First-principles data

crystal	symmetry	theory	remark	result	experimental value
Cu2ZnSnS4	I-42m, #121	DFT-PBE	-	atomic volume 20.5 Å^3/atom	Cu2ZnSnS4 (I-4): volume = 20.02 Å³/atom (293 K, diffraction)
Sc3LaO6	R3	PW91	doubtful	orientationally averaged effective hole mass (harmonic average) 2.256 m0	-